HSE06 run on BaTeF6 (Fdd2) finished: calculated energy band gap = 7.10 eV
HSE06 run on Sr15CaSn16O48 (I-42m) finished: calculated energy band gap = 3.57 eV
HSE06 run on sodium metastannate (Na2SnO3) (C2/c) finished: calculated energy band gap = 4.40 eV; vs observed: band gap = 4.2 eV (powder, diffuse reflectance at room temperature)
HSE06 run on GdCuO3 (R-3c) finished: calculated energy band gap = 2.08 eV